Compound, Symmetry, Theory, Remark, Cell volume per atom [Å³/atom], measured
Zn4NiPtSc2, Amm2, HSE06, -, 16.4, -
Zn2Pd3O8, C2/m, r2SCAN+rVV10, -, 11.1, -
GaTa4Se4S4, F-43m, r2SCAN, -, 21.1, -
MoNb2Si2, P4/mbm, HISS, -, 15.0, -
ScSbTe, I4/mmm, PET-OMAD-S (machine-learned potential), -, 24.7, -
CaBa2B2Se2S4, P-1, PET-OMAD-S (machine-learned potential), -, 24.4, -
σ-Ni2P2O7, P21/c, CHGNet 0.3.0 (machine-learned potential), not the ground state, 10.7, volume 10.71 Å³/atom (diffraction)
Ca3ZnIn4N4, I4mm, PET-OMAD-S (machine-learned potential), -, 17.3, -
PtSrO3, R-3, r2SCAN+D3(BJ), -, 13.9, -
Hg2MgSSe2, Cmc21, r2SCAN, -, 27.1, -
Ru3Nb2Ta10, Cm, MACE-MPA-0 (machine-learned potential), -, 17.2, -
Sn3Ga3Ag2, C222, r2SCAN, -, 21.3, -
Ag2BaBSe4, I-42m, r2SCAN, -, 23.6, -
SrSbO2Cl, P21/m, MACE-MPA-0 (machine-learned potential), -, 21.7, -
PtPdF8, Imm2, r2SCAN, -, 12.7, -
Al4In6P7NAs2, Pm, r2SCAN, -, 22.9, -